DFT results

r²SCAN run on Zr2S3 (C2/m) finished: volume = 20.5 Å³ per atom
GGA-PBEsol run on copper(II) selenide (I4/m) finished: volume = 20.0 Å³ per atom [experiment: CuSe (P63/mmc): volume = 19.31 Å³/atom (diffraction)]
HSE run on Ti2Co3NiAl10 (Amm2), -1.6% uniaxial strain along [010] finished: volume = 13.3 Å³ per atom
PET-OMat-S (machine-learned potential) run on TaNbCo4Mo2 (P-4m2) finished: volume = 13.7 Å³ per atom
SevenNet-0 (machine-learned potential) run on CuCo9WTi (R3m) finished: volume = 11.7 Å³ per atom
GGA-PBEsol run on Ag3In2 (Fddd) finished: volume = 19.4 Å³ per atom
GGA-PBEsol run on HfCoGe (Pnma), +1% uniaxial strain along [010] finished: volume = 14.8 Å³ per atom
r²SCAN run on pre-perovskite PbTiO3 (I4/m), at 15 GPa finished: volume = 12.6 Å³ per atom [experiment: PbTiO3 (I4/m) at ambient pressure: volume = 14.65 Å³/atom (293 K, diffraction)]
r²SCAN run on Ni4Zr2HfAs4 (Pm) finished: volume = 16.0 Å³ per atom
DFT-LDA run on CaBa3Se4 (P4/mmm) finished: volume = 32.2 Å³ per atom
GGA-PBEsol run on CrRuCo4Al2 (R-3m) finished: volume = 11.6 Å³ per atom
GGA-PBEsol run on Ba2PbMoO6 (C2/m) finished: volume = 15.8 Å³ per atom
GGA-PBEsol run on Co3Fe2 (P3m1), -2% uniaxial strain along [0001] finished: volume = 10.6 Å³ per atom
SOGGA run on CdCu2GeS2Te2 (Fmm2), +1.5% uniaxial strain along [001] finished: volume = 23.2 Å³ per atom
GGA-PBEsol run on Ag2RuO2F4 (C2/m), -2% biaxial strain in the (010) plane (remark: doubtful: it relaxed to a cell whose proportions differ from the given one's by over 8%) finished: volume = 15.2 Å³ per atom
r²SCAN+rVV10 run on Mg2CdHg2Te5 (C222) finished: volume = 34.1 Å³ per atom
r²SCAN run on Cs2SbF6 (Fm-3m) finished: volume = 21.7 Å³ per atom
GGA-PBEsol run on GaNiLu2 (P4/mmm) finished: volume = 18.9 Å³ per atom
GGA-PBEsol run on RuMnGdGe2 (I-4m2) finished: volume = 17.0 Å³ per atom
MACE-MPA-0 (machine-learned potential) run on ZnBaSi (P6_3/mmc), +1.2% biaxial strain in the (10-10) plane finished: volume = 27.9 Å³ per atom [experiment: unstrained ZnBaSi (P63/mmc): volume = 26.90 Å³/atom (diffraction)]
GGA-PBEsol run on Pb3Ba (R-3m) finished: volume = 32.5 Å³ per atom
SevenNet-l3i5 (machine-learned potential) run on Pu2SOF2 (P-4m2), P-4m2 order with 33% unlike pairs finished: volume = 16.7 Å³ per atom
GGA-PBEsol run on hcp platinum (P6_3/mmc) finished: volume = 15.1 Å³ per atom [experiment: Pt (Fm-3m): volume = 15.08 Å³/atom (diffraction)]
r²SCAN run on La2Ru2CPb2 (C2/m), at 1 GPa finished: volume = 22.8 Å³ per atom